First-principles data

* rock-salt BaO (Fm-3m): SCAN cell volume per atom 21.2 Å3/atom
* AsSeI (P21/c): r2SCAN formation enthalpy -0.18 eV/atom
* rock-salt CsF (Fm-3m), using the r²SCAN-relaxed structure: HSE06, changed by as much as spin-orbit coupling changes the semilocal one calculated electronic band gap 7.24 eV [measured: band gap = 9.9 eV (rocksalt)]
* beta-Ga2O3 (C2/m): AM05 calculated minimum direct band gap 2.29 eV [measured: smallest direct gap = 4.9 eV (β, ARPES)]
* CuFeS2 (I-42d): revPBE (remark: without LO-TO splitting) highest optical phonon frequency at Γ 341 cm-1
* monoclinic Cu2GeS3 (Cc), using the r²SCAN-relaxed structure: PBE0 calculated minimum direct band gap 1.84 eV [measured: band gap = 1.59 eV (exciton photoluminescence)]
* face-centered cubic Sr: vdW-DF2 unit cell dimension a 6.017 angstrom [measured: a = 6.075 Å (fcc, 99.9% pure, sublimed)]
* rock-salt LaSb (Fm-3m): r2SCAN+D3 unit cell dimension a 6.527 angstrom [measured: a = 6.47 Å (rock-salt)]